Calculated properties

* low quartz (SiO2): HSE06 calculated electronic band gap 8.02 eV [observed: band gap 9.0 eV (quartz, approximate)]
* ordered Hf0.25Zr0.5Ti0.25O2 (space group No. 121), +1% [110] uniaxial strain: r²SCAN calculated electronic band gap 3.82 eV
* Hf3Zr (space group Pmm2), at 2 GPa: LDA calculated electronic band gap 0.00 eV
* NiCu2Zn (space group No. 123), at p = 4 GPa: PBEsol calculated electronic band gap 0.00 eV
* ordered In0.25Ga0.75P (space group No. 160): HSE06 calculated electronic band gap 1.97 eV
* LaYAlGaO6 (space group No. 146): PBE0@PBE calculated electronic band gap 6.97 eV
* ordered GaSe0.5S0.5 (space group No. 187): HSE06@PBE calculated electronic band gap 1.77 eV
* ordered KCl0.5I0.5 (space group No. 123): rSCAN calculated electronic band gap 4.83 eV
* C (space group No. 227): GW (G0W0@PBE) calculated electronic band gap 5.49 eV [observed: band gap 5.47 eV (diamond, 300 K)]
* WC-type TaN, +3.6% strain along [0001], no Poisson relaxation: r²SCAN calculated electronic band gap 0.00 eV [observed: unstrained TaN (ε, hexagonal B35): band gap 0 eV (a metal, no gap)]
* HfZrVTe6 (space group No. 156), +3% [1-100] uniaxial strain: LDA calculated electronic band gap 0.00 eV
* ordered Ge0.5Sn0.5Se0.75S0.25 (space group No. 139), at p = 1 GPa: HSEsol (remark: doubtful: the step to a band edge, which was taken from another method's bands, may not hold here) calculated electronic band gap 0.00 eV
* InGaO3 (space group No. 161), (11-20) plane strained biaxially by -1.6%: r²SCAN calculated electronic band gap 2.49 eV [observed: unstrained InGaO3 (β-Ga2O3 type, C2/m): band gap 3.3 eV (approximate)]
* ordered GaTe0.5Se0.5 (space group No. 156), at p = 6 GPa: GLLB-SC calculated electronic band gap 0.57 eV [observed: GaTe0.5Se0.5 (alloy, monoclinic, C2/m): band gap 1.8 eV (nanostructure, photoluminescence)]
* YAlO3 (space group R3m), on the lattice of ScAlO3: HSE06 calculated electronic band gap 4.96 eV
* Al6ScInN8 (space group R-3m), +2% biaxial strain in the (0001) plane: r²SCAN calculated electronic band gap 1.81 eV
* Al3B5N8 (space group No. 25), at p = 1 GPa: HSE06 calculated electronic band gap 4.17 eV
* geikielite (MgTiO3) (space group No. 148): rev-vdW-DF2 calculated electronic band gap 3.51 eV [observed: band gap 3.7 eV (298 K)]
* Hf3NbN4 (space group No. 221), with the lattice vectors of Ti3NbN4: PBE calculated electronic band gap 0.00 eV
* ordered Si0.625Ge0.375 (space group No. 215): GW (G0W0@PBE) calculated electronic band gap 0.94 eV
* Pb4SSe3 (space group Pmmm): r²SCAN calculated electronic band gap 0.45 eV
* CaMg2Sb2 (space group No. 164), (0001) plane strained biaxially by +1.5%: PBEsol calculated electronic band gap 0.52 eV
* Si3Ge2Sn (space group No. 44), (001) plane strained biaxially by +1%: HSE06@PBE calculated electronic band gap 0.74 eV
* LiTaO3 (space group Pm-3m): GW (G0W0@LDA) calculated electronic band gap 3.85 eV [observed: LiTaO3 (R3c): optical gap 4.64 eV (single crystal, optical absorption)]
* MnPS3 (space group C2/m), -4.5% uniaxial strain along [100], other dimensions held: rev-vdW-DF2 calculated electronic band gap 0.84 eV [observed: unstrained MnPS3 (monoclinic, C2/m): band gap 3.0 eV]
* InGaAlP3 (space group No. 156), 17% unlike-species pairs, P3m1 ordering: PBE0@PBE calculated electronic band gap 2.43 eV
* Au2AgGa (space group No. 187): r²SCAN calculated electronic band gap 0.00 eV
* Li2ZnGe (space group F-43m): LAK calculated electronic band gap 0.30 eV
* thortveitite-type In2Ge2O7 (space group No. 12): PBE0@PBE calculated electronic band gap 4.23 eV [observed: band gap 4.43 eV]
* rock-salt HfN (space group Fm-3m): HSE06 calculated electronic band gap 0.00 eV [observed: band gap 0 eV (a metal, no gap)]
* magnesite (MgCO3), (0001) plane strained biaxially by +3%: HSE06@PBE calculated electronic band gap 7.12 eV
* Pb2HgB2O6 (space group No. 166): mBJ calculated electronic band gap 3.26 eV